Simulation summary

crystal  symmetry  case  functional  remark  result  lab value
Ba2BO3Br  P-3m1  -  r2SCAN meta-GGA  -  CBM effective mass 0.51 m_0  -
CdHg4Se3Te2  Imm2  +1.6% biaxial strain in the (001) plane  r2SCAN meta-GGA  -  energy relative to the unstrained structure 1.745 meV per atom; average in-plane stress (tensile positive) 0.553 GPa  -
BaSr3H4As4  Imm2  -  HSE06 hybrid DFT  -  enthalpy of formation -0.74 eV atom⁻¹  -
Ga3BN2P2  P-4m2  -  DFT-LDA  -  volume 13.0 Å3/atom  -
Ta2Co  I4/mcm  -  SCAN+rVV10  -  enthalpy of formation -0.21 eV atom⁻¹  -
HfPdCuSn  F-43m  -  DFT-LDA  -  near-Fermi-level density of states (DOS, window half-width ≈ 0.2 eV) 0.324 states/eV per atom; ⟨vF⟩ 7.113 10⁵ m/s; Hill shear modulus 39.63 GPa; Young's modulus (Voigt–Reuss–Hill average) 110.4 GPa; stiffness matrix element C11 190.4 GPa; stiffness matrix element C12 163.9 GPa  -
MgMoPd6  P4/mmm  -  HSE06 hybrid DFT  -  theoretical energy gap 0.00 eV  -
ZnO  P3m1  -  SevenNet-0 (machine-learned potential)  without LO-TO splitting  highest Γ-point phonon frequency 528 cm-1  ZnO (P63mc): highest zone-centre phonon = 551.7 cm⁻¹ (single crystal, 10 K, inelastic neutron scattering)